Simulation summary

Calculations on CoSiY (No. 62) with r²SCAN+rVV10 yield a largest atomic magnetic moment of 1.05 μ_B, a net magnetization of 0.00 T, a Fermi-level spin polarization magnitude of 0.0 % and a FM stabilisation energy against the most favourable competing order of -35 meV per magnetic atom. With r2SCAN, we obtain for Cd2Ti3 (No. 164) (remark: the magnetic order is undecided) a largest atomic magnetic moment of 0.45 μ_B, a net magnetization of 0.00 T, a Fermi-level spin polarization magnitude of 0.0 % and a FM stabilisation energy against the most favourable competing order of -4 meV per magnetic atom. Calculations on As2EuPb2 (No. 164) with PBE yield a largest atomic magnetic moment of 6.74 μ_B, a net magnetization of 0.52 T, a Fermi-level spin polarization magnitude of 46 % and a FM stabilisation energy against the most favourable competing order of 1 meV per magnetic atom. With PBE, we obtain for CoKS2 (No. 129) a largest atomic magnetic moment of 1.82 μ_B, a net magnetization of 0.00 T, a Fermi-level spin polarization magnitude of 0.0 % and a FM stabilisation energy against the most favourable competing order of -168 meV per magnetic atom. Calculations on BrClFe (No. 17) with r²SCAN+rVV10 yield a largest atomic magnetic moment of 3.34 μ_B and a net magnetization of 0.00 T. With r2SCAN, we obtain for Co2FeSi6 (No. 71) (remark: the magnetic order is undecided) a largest atomic magnetic moment of 0.67 μ_B, a net magnetization of 0.00 T, a Fermi-level spin polarization magnitude of 0.0 % and a FM stabilisation energy against the most favourable competing order of -2 meV per magnetic atom. Calculations on CeFeGe3 (I4mm) with r2SCAN yield a largest atomic magnetic moment of 1.44 μ_B, a net magnetization of 0.01 T and a Fermi-level spin polarization magnitude of 34 %. With r2SCAN, we obtain for EuGaGeH (P3m1) a largest atomic magnetic moment of 6.65 μ_B, a net magnetization of 1.13 T, a Fermi-level spin polarization magnitude of 33 % and a FM stabilisation energy against the most favourable competing order of 5 meV per magnetic atom. With r²SCAN+U, we obtain for Mn2NaO4 (No. 10) (remark: the magnetic order is undecided) a largest atomic magnetic moment of 3.37 μ_B, a net magnetization of 0.95 T and a FM stabilisation energy against the most favourable competing order of 0.0 meV per magnetic atom. With r2SCAN, we obtain for Cu2GdLiP2 (No. 164) (remark: the magnetic order is undecided) a largest atomic magnetic moment of 7.01 μ_B, a net magnetization of 0.90 T, a Fermi-level spin polarization magnitude of 61 % and a FM stabilisation energy against the most favourable competing order of 2 meV per magnetic atom. Calculations on Ir2Ni2OsPt (No. 123) with r2SCAN yield a largest atomic magnetic moment of 0.81 μ_B, a net magnetization of 0.31 T, a Fermi-level spin polarization magnitude of 35 % and a FM stabilisation energy against the most favourable competing order of 12 meV per magnetic atom. With r2SCAN, we obtain for NiSi2Y2 (No. 12) (remark: the magnetic order is undecided) a largest atomic magnetic moment of 0.18 μ_B, a net magnetization of 0.08 T, a Fermi-level spin polarization magnitude of 35 % and a FM stabilisation energy against the most favourable competing order of 3 meV per magnetic atom. With r²SCAN+rVV10, we obtain for H2N3Th3 (No. 160) a largest atomic magnetic moment of 0.09 μ_B, a net magnetization of 0.08 T, a Fermi-level spin polarization magnitude of 73 % and a FM stabilisation energy against the most favourable competing order of 59 meV per magnetic atom. With r2SCAN, we obtain for Ni2MnAl (Fm-3m) a largest atomic magnetic moment of 3.63 μ_B, a net magnetization of 1.16 T, a Fermi-level spin polarization magnitude of 56 % and a FM stabilisation energy against the most favourable competing order of 48 meV per magnetic atom. Calculations on FeO6SnSr2 (No. 123) with r²SCAN+U (remark: the magnetic order is undecided) yield a largest atomic magnetic moment of 3.47 μ_B, a net magnetization of 0.00 T, a Fermi-level spin polarization magnitude of 0.0 % and a FM stabilisation energy against the most favourable competing order of -3 meV per magnetic atom. Calculations on DyGa4Ti2 (No. 139) with r2SCAN (remark: 4f moments left out) yield a largest atomic magnetic moment of 0.71 μ_B, a net magnetization of 0.00 T, a Fermi-level spin polarization magnitude of 0.0 % and a FM stabilisation energy against the most favourable competing order of -11 meV per magnetic atom. With r2SCAN, we obtain for CeCo2As2 (I4/mmm) (remark: the magnetic order is undecided) a largest atomic magnetic moment of 1.19 μ_B, a net magnetization of 0.20 T and a Fermi-level spin polarization magnitude of 33 %. Measurements on it find a saturation moment per atom of 0.2 μB (single crystal, 2 K, magnetization against field). Calculations on B2N3Ni2Pu3 (No. 139) with r2SCAN yield a largest atomic magnetic moment of 4.31 μ_B, a net magnetization of 1.40 T, a Fermi-level spin polarization magnitude of 48 % and a FM stabilisation energy against the most favourable competing order of 15 meV per magnetic atom. With r2SCAN, we obtain for CoGePr (No. 129) (remark: 4f moments left out) a largest atomic magnetic moment of 1.40 μ_B and a Fermi-level spin polarization magnitude of 0.0 %. Calculations on BaRu4Sc2Ti3 (No. 129) with r2SCAN yield a largest atomic magnetic moment of 0.12 μ_B, a net magnetization of 0.03 T, a Fermi-level spin polarization magnitude of 1 % and a FM stabilisation energy against the most favourable competing order of 41 meV per magnetic atom. With r2SCAN, we obtain for GaHfIr (No. 189) (remark: the magnetic order is undecided) a largest atomic magnetic moment of 0.18 μ_B, a net magnetization of 0.02 T, a Fermi-level spin polarization magnitude of 47 % and a FM stabilisation energy against the most favourable competing order of 2 meV per magnetic atom. Calculations on Cs5GdO4 (No. 4) with r2SCAN (remark: the magnetic order is undecided) yield a largest atomic magnetic moment of 6.80 μ_B, a net magnetization of 0.28 T and a FM stabilisation energy against the most favourable competing order of 0.0 meV per magnetic atom. With r2SCAN, we obtain for Co4Ge3Zn5 (No. 99) (remark: the magnetic order is undecided) a largest atomic magnetic moment of 0.26 μ_B, a net magnetization of 0.00 T, a Fermi-level spin polarization magnitude of 0.0 % and a FM stabilisation energy against the most favourable competing order of -0.3 meV per magnetic atom. With r2SCAN, we obtain for Gd2Pt8P (Amm2) (remark: the magnetic order is undecided) a largest atomic magnetic moment of 7.02 μ_B, a net magnetization of 0.83 T, a Fermi-level spin polarization magnitude of 4 % and a FM stabilisation energy against the most favourable competing order of 1 meV per magnetic atom.